First-principles data

K4CrMoO8 (P21/m) by G0W0 with the Bethe-Salpeter equation (from r²SCAN) → calculated optical band gap (G0W0-BSE) 2.78 eV, lowest G₀W₀-BSE excitation energy at Q = 0 2.81 eV, calculated excitonic binding energy entering the optical bandgap 3.41 eV
anhydrite (CaO₄S) (Cmcm, no. 63) by G0W0 with the Bethe-Salpeter equation (from r²SCAN) (remark: estimated for the indirect exciton, with the direct one at 9.01 eV) → calculated optical band gap (G0W0-BSE) 8.49 eV
Ruddlesden-Popper Ba₂O₄Sn (I4/mmm, no. 139) by G0W0 with the Bethe-Salpeter equation (from r²SCAN) (remark: estimated for the indirect exciton, with the direct one at 4.81 eV) → calculated optical band gap (G0W0-BSE) 4.43 eV
YH2Br (P21/m) by G0W0 with the Bethe-Salpeter equation (from r²SCAN) (remark: estimated for the indirect exciton, with the direct one at 4.15 eV) → calculated optical band gap (G0W0-BSE) 4.04 eV
Cs₂Li₂O₄Si (P1̄, no. 2) by G0W0 with the Bethe-Salpeter equation (from r²SCAN) (remark: estimated for the indirect exciton, with the direct one at 6.14 eV) → calculated optical band gap (G0W0-BSE) 5.99 eV
Cs₂Li₂O₄Ti (P1̄, no. 2) by G0W0 with the Bethe-Salpeter equation (from r²SCAN) (remark: estimated for the indirect exciton, with the direct one at 5.30 eV) → calculated optical band gap (G0W0-BSE) 5.19 eV
Cs2CaSnCl6 (Fm-3m) by G0W0 with the Bethe-Salpeter equation (from r²SCAN) → calculated optical band gap (G0W0-BSE) 5.04 eV, lowest G₀W₀-BSE excitation energy at Q = 0 5.04 eV, calculated excitonic binding energy entering the optical bandgap 0.77 eV
LiAlS2 (I-42d) by G0W0 with the Bethe-Salpeter equation (from r²SCAN) → calculated optical band gap (G0W0-BSE) 5.27 eV, lowest G₀W₀-BSE excitation energy at Q = 0 5.27 eV, calculated excitonic binding energy entering the optical bandgap 0.28 eV
MgS₂Zn (I4̄2d, no. 122) by G0W0 with the Wannier-Mott model (from r²SCAN) (remark: with the Wannier-Mott model standing in for that equation) → calculated optical band gap (G0W0-BSE) 4.44 eV
I₃La (Cmcm, no. 63) by G0W0 with the Bethe-Salpeter equation (from r²SCAN) (remark: estimated for the indirect exciton, with the direct one at 3.57 eV) → calculated optical band gap (G0W0-BSE) 3.32 eV [measured: band gap 3.3 eV]
NaAlO2 (P41212) by G0W0 with the Bethe-Salpeter equation (from r²SCAN) → calculated optical band gap (G0W0-BSE) 6.28 eV, lowest G₀W₀-BSE excitation energy at Q = 0 6.28 eV, calculated excitonic binding energy entering the optical bandgap 0.89 eV
AcAlF₆ (R3̄m, no. 166) by G0W0 with the Bethe-Salpeter equation (from r²SCAN) → calculated optical band gap (G0W0-BSE) 11.06 eV, lowest G₀W₀-BSE excitation energy at Q = 0 11.06 eV, calculated excitonic binding energy entering the optical bandgap 1.07 eV
Cl₃KSn (Pnma, no. 62) by G0W0 with the Wannier-Mott model (from r²SCAN) (remark: with the binding by the Wannier-Mott model) → calculated optical band gap (G0W0-BSE) 3.15 eV
As₂F₁₂N₂S₃ (P1, no. 1) by G0W0 with the Bethe-Salpeter equation (from r²SCAN) → calculated optical band gap (G0W0-BSE) 3.74 eV, lowest G₀W₀-BSE excitation energy at Q = 0 3.74 eV, calculated excitonic binding energy entering the optical bandgap 1.93 eV
apatite-type As₃ClO₁₂Pb₅ by G0W0 with the Bethe-Salpeter equation (from r²SCAN) (remark: estimated for the indirect exciton, with the direct one at 4.82 eV) → calculated optical band gap (G0W0-BSE) 4.55 eV
alpha-ScO(OH) (Pnma) by G0W0 with the Bethe-Salpeter equation (from r²SCAN) → calculated optical band gap (G0W0-BSE) 6.65 eV, lowest G₀W₀-BSE excitation energy at Q = 0 6.71 eV, calculated excitonic binding energy entering the optical bandgap 0.97 eV
ClIn (Cmcm, no. 63) by G0W0 with the Wannier-Mott model (from r²SCAN) (remark: with the Wannier-Mott model standing in for that equation, estimated for the indirect exciton, with the direct one at 2.18 eV) → calculated optical band gap (G0W0-BSE) 2.06 eV
Ca₃O₆Te (P2₁/c, no. 14) by G0W0 with the Bethe-Salpeter equation (from r²SCAN) (remark: estimated for the indirect exciton, with the direct one at 5.33 eV) → calculated optical band gap (G0W0-BSE) 5.02 eV
KNb(BO3)2 (R-3) by G0W0 with the Bethe-Salpeter equation (from r²SCAN) → calculated optical band gap (G0W0-BSE) 3.94 eV, lowest G₀W₀-BSE excitation energy at Q = 0 3.94 eV, calculated excitonic binding energy entering the optical bandgap 1.20 eV
BaSr3O4 (Pm-3m) by G0W0 with the Bethe-Salpeter equation (from r²SCAN) → calculated optical band gap (G0W0-BSE) 4.18 eV, lowest G₀W₀-BSE excitation energy at Q = 0 4.18 eV, calculated excitonic binding energy entering the optical bandgap 0.46 eV
BrCs₂H (R3̄m, no. 166) by G0W0 with the Bethe-Salpeter equation (from r²SCAN) (remark: estimated for the indirect exciton, with the direct one at 4.63 eV) → calculated optical band gap (G0W0-BSE) 4.47 eV
NaSrP (P-62m) by G0W0 with the Wannier-Mott model (from r²SCAN) (remark: with the binding by the Wannier-Mott model) → calculated optical band gap (G0W0-BSE) 2.43 eV
HoK₃O₈P₂ (P2₁/m, no. 11) by G0W0 with the Bethe-Salpeter equation (from r²SCAN) (remark: 4f levels left out) → calculated optical band gap (G0W0-BSE) 7.68 eV, lowest G₀W₀-BSE excitation energy at Q = 0 7.74 eV, calculated excitonic binding energy entering the optical bandgap 0.88 eV
CaBiO2I (I4mm) by G0W0 with the Bethe-Salpeter equation (from r²SCAN) (remark: estimated for the indirect exciton, with the direct one at 3.78 eV) → calculated optical band gap (G0W0-BSE) 3.46 eV
cotunnite (Cl₂Pb) (Pnma, no. 62) by G0W0 with the Bethe-Salpeter equation (from r²SCAN) (remark: estimated for the indirect exciton, with the direct one at 5.30 eV) → calculated optical band gap (G0W0-BSE) 5.19 eV [measured: band gap 4.88 eV (orthorhombic, 298 K)]
CsS₂Sc (I4̄2d, no. 122) by G0W0 with the Bethe-Salpeter equation (from r²SCAN) → calculated optical band gap (G0W0-BSE) 4.09 eV, lowest G₀W₀-BSE excitation energy at Q = 0 4.09 eV, calculated excitonic binding energy entering the optical bandgap 0.81 eV
Cl₆Rb₂Sn (Fm3̄m, no. 225) by G0W0 with the Bethe-Salpeter equation (from r²SCAN) → calculated optical band gap (G0W0-BSE) 4.30 eV, lowest G₀W₀-BSE excitation energy at Q = 0 4.30 eV, calculated excitonic binding energy entering the optical bandgap 1.05 eV [measured: optical gap 4.42 eV (powder, diffuse reflectance)]
K2PtCl6-type Cl₆Rb₂Zr by G0W0 with the Bethe-Salpeter equation (from r²SCAN) → calculated optical band gap (G0W0-BSE) 4.62 eV, lowest G₀W₀-BSE excitation energy at Q = 0 4.62 eV, calculated excitonic binding energy entering the optical bandgap 1.92 eV
Sc4(SO3)(SO4)5 (P1) by G0W0 with the Bethe-Salpeter equation (from r²SCAN) → calculated optical band gap (G0W0-BSE) 5.88 eV, lowest G₀W₀-BSE excitation energy at Q = 0 5.90 eV, calculated excitonic binding energy entering the optical bandgap 1.60 eV
CaGeO₅Sn (C2/c, no. 15) by G0W0 with the Bethe-Salpeter equation (from r²SCAN) → calculated optical band gap (G0W0-BSE) 4.93 eV, lowest G₀W₀-BSE excitation energy at Q = 0 4.93 eV, calculated excitonic binding energy entering the optical bandgap 0.41 eV
BrNTi (Pca2₁, no. 29) by G0W0 with the Bethe-Salpeter equation (from r²SCAN) → calculated optical band gap (G0W0-BSE) 3.19 eV, lowest G₀W₀-BSE excitation energy at Q = 0 3.21 eV, calculated excitonic binding energy entering the optical bandgap 0.43 eV
CCaO₃ (P2₁2₁2₁, no. 19) by G0W0 with the Bethe-Salpeter equation (from r²SCAN) → calculated optical band gap (G0W0-BSE) 6.21 eV, lowest G₀W₀-BSE excitation energy at Q = 0 6.21 eV, calculated excitonic binding energy entering the optical bandgap 2.60 eV